Calculated properties

Task: estimate the r²SCAN+D3(BJ) result for VS2H in R3m.
Answer: directionally averaged hole effective mass (harmonic mean) 2.594 m0

Q: What does HSE06 give for GeN in Pnnm (remark: doubtful: the cell may not be fully relaxed)?
A: The calculated minimum direct band gap is 2.100 eV, the G_Hill is 67.18 GPa and the polycrystalline Young's modulus (Hill) is 159.3 GPa.

Q: What does TASK give for IrMoSi in P-62m?
A: The D(E) averaged from about 0.2 eV below to about 0.2 eV above EF is 0.772 states/eV per atom.

Task: estimate the HSE06 result for t-HfO2 (+1.6% strain applied along the [110] axis) (remark: doubtful: the result may have an error that comes from the set-up or the analysis).
Answer: effective mass of electrons 0.79 m0

Q: What does BEEF-vdW give for Pd10VHf in C2/m?
A: The D(E) averaged from about 0.4 eV below to about 0.4 eV above EF is 0.861 states/eV per atom, the spin polarization ratio near the Fermi energy is 26.93 % and the maximum site-projected spin moment is 1.360 μ_B.

Task: estimate the PBEsol result for Rh2MnYLa in Imm2.
Answer: D(E) averaged from about 0.4 eV below to about 0.4 eV above EF 0.810 states/eV per atom, spin polarization ratio near the Fermi energy -26.85 %, maximum site-projected spin moment 3.378 μ_B and E − E(Pmmm ordering) -3.121 meV per atom

Task: estimate the r2SCAN result for Ga3RuMn2 in P4/mmm.
Answer: mass per unit volume 8.201 g/cm^3, nearest-neighbor distance averaged over all atoms 2.623 Å, a-axis lattice constant 3.020 Å, c lattice constant 18.66 Å and Ru-site bond length averaged over the 12 nearest neighbours 2.720 Å

Task: estimate the r2SCAN result for Al4CoGd2Si2 in I4/mmm (remark: doubtful: it includes the strain energy of another functional's geometry).
Answer: formation energy -0.62 eV atom⁻¹

Task: estimate the r2SCAN result for Zn4Ag4ScYSr2 in C2/m (sheared by +3.38% between the [001] and [010] axes).
Answer: calculated band gap 0.00 eV

Task: estimate the PET-OMAD-S (machine-learned potential) result for ordered CsBa0.5Sr0.5TeF in P4mm (at a pressure of 3 GPa).
Answer: atomic volume 28.8 Å^3/atom

Q: What does OFR2 give for ordered AgAl0.25Ga0.75Te2 in C2?
A: The directionally averaged hole effective mass (harmonic mean) is 0.176 m0.

Task: estimate the r²SCAN-L result for Cu4RhMo in F-43m.
Answer: D(E) averaged from about 0.2 eV below to about 0.2 eV above EF 0.864 states/eV per atom

Q: What does rev-vdW-DF2 give for TiMoTe4 in P2/m?
A: The atomic volume is 25.5 Å^3/atom.

Task: estimate the r2SCAN result for Co3MoSi4 in R3 (biaxially strained by +3% in the (10-10) plane, cell otherwise fixed).
Answer: D(E) averaged from about 0.2 eV below to about 0.2 eV above EF 0.709 states/eV per atom and average in-plane stress (σxx + σyy)/2 (tensile > 0) 12.29 GPa

Q: What does MS2 give for ZnP2 in R3m ((11-20) in-plane biaxial strain of +1%)?
A: The D(E) averaged from about 0.2 eV below to about 0.2 eV above EF is 0.311 states/eV per atom and the ⟨vF⟩ is 9.625 10⁵ m/s.

Task: estimate the HSE06 result for FeRbO6I in P312 (at a pressure of 5 GPa).
Answer: maximum site-projected spin moment 1.933 μ_B

Task: estimate the LDA result for SnCoCuTe4 in Imma.
Answer: D(E) averaged from about 0.4 eV below to about 0.4 eV above EF 0.531 states/eV per atom

Task: estimate the PBEsol result for ordered K0.5Li0.5Sn2Cl5 in I422.
Answer: effective mass of electrons 0.54 m0

Q: What does PBEsol give for AlHfZr4N6 in C2/m ((001) in-plane biaxial strain of -0.5%)?
A: The atomic volume is 12.5 Å^3/atom.

Task: estimate the HSE06+BSE result for ZrS2 in P63/mmc.
Answer: ground-state direct-exciton binding energy 0.323 eV

Task: estimate the PBEsol result for GaHgMn4C2 in P-6m2 (FM).
Answer: net magnetic moment μ 0.96 Bohr magnetons per atom

Q: What does r2SCAN give for TaLaN2O in P4mm?
A: The atomic volume is 13.6 Å^3/atom.

Experiment gives unstrained In3Co (P42/mnm) a volume of 20.68 Å³/atom (diffraction).
Q: What does PBEsol give for In3Co in P42/mnm (+2.25% strain applied along the [110] axis)?
A: The atomic volume is 20.3 Å^3/atom.

Task: estimate the vdW-DF-cx result for NbRb2Br2I4 in C2/m (+1.5% strain applied along the [100] axis).
Answer: atomic volume 37.0 Å^3/atom

Task: estimate the r2SCAN result for HfZrIr6B in F-43m (+3% biaxial strain in the (001) plane).
Answer: D(E) averaged from about 0.2 eV below to about 0.2 eV above EF 0.396 states/eV per atom, energy relative to the unstrained structure 39.09 meV per atom and average in-plane stress (σxx + σyy)/2 (tensile > 0) 13.39 GPa

Q: What does PBEsol give for AlSbSSe3 in P1?
A: The effective mass of electrons is 0.49 m0.

In experiments on SnO2 (P42/mnm), the band gap is 3.7 eV (n-type).
Task: estimate the PBEsol result for rutile SnO2.
Answer: calculated band gap 0.84 eV

Task: estimate the SevenNet-l3i5 (machine-learned potential) result for BaPbSn2O6 in R32.
Answer: formation energy -1.78 eV atom⁻¹

Q: What does HSE03 give for BiRuBa2O6 in Fm-3m (remark: not the ground state)?
A: The calculated band gap is 1.12 eV.

Q: What does GFN1-xTB (tight binding) give for Ge3Si2C in P3m1 (+1.5% strain applied along the [0001] axis)?
A: The D(E) averaged from about 0.4 eV below to about 0.4 eV above EF is 0.201 states/eV per atom, the energy relative to the unstrained structure is 2.117 meV per atom and the uniaxial stress σ (positive in tension) is 2.233 GPa.

Q: What does PET-OMat-S (machine-learned potential) give for ordered Zr0.5Ti0.5Co in P4/mmm (P4/mmm chemical order, 33% hetero-pairs)?
A: The atomic volume is 14.5 Å^3/atom.

Task: estimate the DD-r²SCANH result for C14H12O8S4 in P-1 (at a pressure of 4.5 GPa).
Answer: calculated band gap 2.20 eV